calcium zinc oxysulfide in P6$_3$mc, (11$\bar{2}$0) surface, 9.3 Å film by HSE -> ionisation energy 5.88 eV
RbHg2InTe4 in I222 by GGA-PBEsol -> bulk modulus K 15 GPa
Ti-Rh compound TiRh$_8$ in I4/mmm, (110) surface, 17.1 Å film by HSE -> density of states within about 0.2 eV of the Fermi energy 0.795 states/eV per atom
cotunnite-type manganese(II) fluoride by MACE-MPA-0 (machine-learned potential) (remark: not the ground state) -> cell volume per atom 11.9 Å³/atom [experimental value: MnF2 (P42/mnm): volume 13.10 Å³/atom (diffraction)]
vanadium pentoxide in C2/m, 2D sheet, 2 layers by r2SCAN+D3(BJ) -> EA 6.82 eV [experimental value: V2O5 (Pmmn): electron affinity 6.46 eV]
yttrium scandium nitride (YSc$_2$N$_3$) in Pmmn, (100) surface, 6.5 Å film by HISS -> EA 1.55 eV
iridium nickel selenide (IrNi$_3$Se$_8$) in P$\bar{3}$m1 by HSE06+D3(BJ) -> calculated energy gap 0.00 eV
Ta-Nb-Ir compound Ta$_2$Nb$_2$Ir$_5$ in Immm by MACE-MPA-0 (machine-learned potential) -> cell volume per atom 15.9 Å³/atom
Zr4InC2Se in P-6m2, neutral Zr vacancy (site 1 of 2), 32-atom cell by HSEsol+SOC -> density of states within about 0.4 eV of the Fermi energy 0.249 states/eV per atom
barium strontium fluoride (BaSrF$_2$) in R$\bar{3}$m, (11$\bar{2}$0) surface, 4.4 Å film by r2SCAN+SOC -> specific surface energy 0.40 J m-2
Li-Cu compound Li$_5$Cu in Amm2 by r²SCAN -> density 1.622 g/cm3, mean nearest-neighbour distance 2.715 angstrom, a 4.663 angstrom, cell length b 2.802 angstrom, c-axis lattice parameter 15.40 angstrom, average distance from Li to its 12 nearest neighbors 2.900 angstrom
Co-Pt compound CoPt in I4$_1$/amd by MS-PBEl -> total magnetic moment per atom 1.14 μB/atom [experimental value: CoPt (L1_0, P4/mmm): saturation moment per atom 0.95 μB (sample only partially ordered, neutron diffraction)]
Sc$_3$GeS$_2$ in P$\bar{3}$m1, (11$\bar{2}$0) surface, 5.6 Å film by HSE -> calculated energy gap 0.00 eV
Au4Ag5InSn2 in P3m1, Ga substituting for Sn (site 1 of 2), 1 in 8 by r2SCAN+SOC -> density of states within about 0.4 eV of the Fermi energy 0.296 states/eV per atom
iridium platinum silicide (IrPtSi) in F$\bar{4}$3m, arsenic-for-silicon substitution (AsSi), 1 in 8 by HSE -> substitution energy E$_{sub}$ 1.48 eV
Ta$_2$CN in Cmc2$_1$, oxygen-for-nitrogen substitution (ON), 1 in 8 by HSE -> density of states within about 0.4 eV of the Fermi energy 0.406 states/eV per atom
In3GaAl2Sb6 in P2, Ge substituting for In (site 1 of 2), 1 in 6 by PET-OMat-S (machine-learned potential) -> substitution energy E$_{sub}$ 0.69 eV
yttrium tungsten hafnium nitride (Y$_3$WHf$_3$N$_8$) in R$\bar{3}$m by GGA-PBEsol -> cell volume per atom 12.9 Å³/atom
cubic cadmium sulfide in F$\bar{4}$3m, calcium-for-cadmium substitution (CaCd), 1 in 16 by r²SCAN -> calculated width of the largest electronic gap close to E$_F$ 1.689 eV, calculated occupied-unoccupied gap 1.689 eV [experimental value: undoped CdS (sphalerite, F-43m): band gap 2.42 eV (298 K)]
nickel titanate in R3c by mTASK (remark: not the ground state) -> maximum site-projected spin moment 1.715 μ_B [experimental value: NiTiO3 (R-3): ordered moment 2.3 μB (for Ni, neutron diffraction)]
LiNbO3-type magnesium titanate in R3c, indium-for-titanium substitution (InTi), 1 in 8 by DD-r2SCANH -> calculated occupied-unoccupied gap 0.000 eV, cell spin magnetic moment 1 μ_B, maximum site-projected spin moment 0.185 μ_B
calcium manganese bromide (Ca$_2$MnBr$_6$), neutral calcium vacancy defect (VCa) in a sheet, 27-atom cell by LDA -> EA 6.71 eV
InAu3Sn3 in R-3 by r²SCAN -> density of states within about 0.4 eV of the Fermi energy 0.402 states/eV per atom
hafnium nickel antimonide (HfNi$_6$Sb) in P4/mmm, zirconium-for-hafnium substitution (ZrHf), 1 in 4 by r²SCAN -> a 3.705 angstrom, c-axis lattice parameter 7.346 angstrom, mean dopant-site bond length (CN = 12) 2.622 angstrom, lattice volume change on a per-atom basis 0.227 %